[r2SCAN meta-GGA] Ti3Sn (Pm-3m, cubic), +1.6% biaxial strain in the (001) plane: mean atomic volume = 18.0 Å³/atom
[DFT (PBEsol)] Co5Ni7 (Cmmm, orthorhombic): mean atomic volume = 10.4 Å³/atom
[PET-OMAD-S (machine-learned potential)] SnGe3Te4 (Pmmm, orthorhombic): mean atomic volume = 26.9 Å³/atom
[PET-OMat-S (machine-learned potential)] GaInAl2N4 (C2/m), -1.5% uniaxial strain along [001]: mean atomic volume = 9.8 Å³/atom
[PET-OMat-S (machine-learned potential)] Mn3PtPd2 (P4/mmm, tetragonal) (remark: not the ground state): mean atomic volume = 15.1 Å³/atom
[PET-MAD-S 1.6 (machine-learned potential)] Sr2RuS4 (I4/mmm, tetragonal), at 1 GPa: mean atomic volume = 22.6 Å³/atom
[SevenNet-0 (machine-learned potential)] CoPt7 (Fm-3m, cubic), +2% biaxial strain in the (001) plane: mean atomic volume = 15.4 Å³/atom
[DFT (PBEsol)] InAl4PSb4 (I-4, tetragonal): mean atomic volume = 27.9 Å³/atom
[DFT (PBEsol)] Zr4CuAl (P4/mmm): mean atomic volume = 19.3 Å³/atom
[r2SCAN meta-GGA] HfZr2VN4 (Cm, monoclinic), +1.5% uniaxial strain along [100]: mean atomic volume = 11.4 Å³/atom
[rev-vdW-DF2] HCl (Fm-3m), at 1.5 GPa: mean atomic volume = 11.2 Å³/atom [experiment: HCl (Cmc21) at ambient pressure: volume 19.77 Å³/atom (diffraction)]
[r2SCAN meta-GGA] CoRhAl (P3m1) (remark: doubtful): mean atomic volume = 13.3 Å³/atom
[DFT (PBEsol)] Mn2Pt10AsP (I4/mmm, tetragonal), spins ferromagnetic: mean atomic volume = 15.1 Å³/atom
[r2SCAN meta-GGA] Ag8In3Sb (R3m, rhombohedral): mean atomic volume = 20.2 Å³/atom
[SevenNet-l3i5 (machine-learned potential)] Ba2SrHf3O9 (Cmmm, orthorhombic): mean atomic volume = 14.6 Å³/atom
[r2SCAN+SOC] In5AlAs4Sb2 (P3m1): mean atomic volume = 29.7 Å³/atom